First-principles data

DFT-PBEsol run on ThPd4Al8 (I4/mmm) finished: density = 6.878 g/cm³, mean distance to the nearest neighbour = 2.662 Å, lattice constant a = 8.856 Å, lattice constant c = 5.378 Å, mean distance from the Pd site to its 10 nearest neighbours = 2.673 Å
DFT-PBEsol run on copper silver sulfide (Cmcm), at 5 GPa (remark: doubtful) finished: electron effective mass = 0.34 electron masses
DFT (LDA) run on AuInSn (Cm), +2% biaxial strain in the (001) plane finished: longest distance from Au to its first shell of neighbours = 2.905 Å, strain normal to the (001) plane = -2.328 %
PET-OMAD-S (machine-learned potential) run on aluminium arsenide (Cmcm) finished: volume = 17.9 Å³ per atom; vs observed: AlAs (F-43m): volume 22.67 Å³/atom (diffraction)
DFT-PBEsol run on SnSiO4 (Pc), +2% biaxial strain in the (001) plane finished: calculated band gap = 2.49 eV
DFT-PBEsol run on WMo5N6 (C2/m) finished: volume = 9.8 Å³ per atom
DFT-PBEsol run on Ge4SnSiN8 (R3m), +1% biaxial strain in the (0001) plane finished: hole mass (harmonic mean over directions) = 0.741 m_e, energy relative to the unstrained cell = 3.363 meV/atom, mean in-plane stress, positive in tension = 5.436 GPa
PET-OMat-S (machine-learned potential) run on PtNiCo2 (P4mm) finished: volume = 12.2 Å³ per atom
DFT-r2SCAN run on aluminium nitride, +3.6% biaxial strain in the (0001) plane, other dimensions held (remark: without LO-TO splitting) finished: highest zone-center phonon = 697 cm⁻¹; vs observed: AlN (F-43m): highest zone-centre phonon 646 cm⁻¹ (film, infrared spectroscopic ellipsometry)
DFT-PBEsol run on Ga2InAlP4 (P3m1) finished: volume = 21.5 Å³ per atom
DFT-PBE run on Sc5In2N7 (I4/mmm), +0.75% uniaxial strain along [001] finished: lattice constant a = 3.222 Å, lattice constant c = 32.48 Å, density = 5.441 g/cm³, mean distance to the nearest neighbour = 2.259 Å, shortest distance from In to its first shell of neighbours = 2.279 Å, longest distance from In to its first shell of neighbours = 2.395 Å
DFT-r2SCAN run on InVC2 (P3m1), -1% uniaxial strain along [0001] (remark: doubtful) finished: density of states within about 0.2 eV of the Fermi level = 0.275 states/eV per atom
DFT-PBE run on SnBi2S2Te2 (I-4m2) finished: volume = 30.4 Å³ per atom
DFT (LDA) run on BiNbSe4, two-dimensional structure, +1.5% uniaxial strain in its plane, at right angles to a shortest lattice vector finished: lattice constant a = 3.599 Å, lattice constant b = 6.959 Å, mean distance to the nearest neighbour = 2.614 Å, height between the outermost atoms = 3.223 Å, shortest distance from Bi to its first shell of neighbours = 2.845 Å, longest distance from Bi to its first shell of neighbours = 2.850 Å
DFT-PBEsol run on ScAl3O6 (P-3m1), -1% biaxial strain in the (0001) plane finished: static dielectric constant = 14.3
DFT (LDA) run on SrPbZrTiO6 (I-4) (remark: doubtful) finished: hole mass (harmonic mean over directions) = 1.134 m_e
DFT-PBE run on rutile niobium(IV) oxide finished: density of states within about 0.2 eV of the Fermi level = 0.523 states/eV per atom
HSEsol run on In3AsSb2 (Cm), P1 order with 50% unlike pairs (remark: doubtful: it includes the strain energy of another functional's geometry) finished: energy relative to the Imm2 order = 2.407 meV/atom
DFT-PBE run on Sr2RuSnO6 (P4/mmm) finished: volume = 13.2 Å³ per atom
rVV10 run on ZrPt3S4Se4 (P2/m) (remark: without LO-TO splitting) finished: highest zone-center phonon = 323 cm⁻¹
DFT-PBE run on ferroelectric LiTaO3 (R3c) finished: lattice constant a = 5.191 Å, lattice constant c = 13.92 Å, density = 7.238 g/cm³, mean distance to the nearest neighbour = 1.956 Å; vs observed: a = 5.153, c = 13.755 Å (rhombohedral), density 7.45 g/cm³ (3m, single crystal)
GFN1-xTB (tight binding) run on wurtzite indium monoarsenide (P63mc), -3% biaxial strain in the (0001) plane finished: energy relative to the unstrained cell = 13.57 meV/atom, mean in-plane stress, positive in tension = -2.601 GPa
DFT-PBEsol run on PbSiGe2 (P3m1) finished: density of states within about 0.2 eV of the Fermi level = 0.211 states/eV per atom, mean Fermi velocity = 4.344 10⁵ m/s
DFT-PBE run on MnPdCo2 (P4mm), +1.5% uniaxial strain along [001] finished: volume = 12.7 Å³ per atom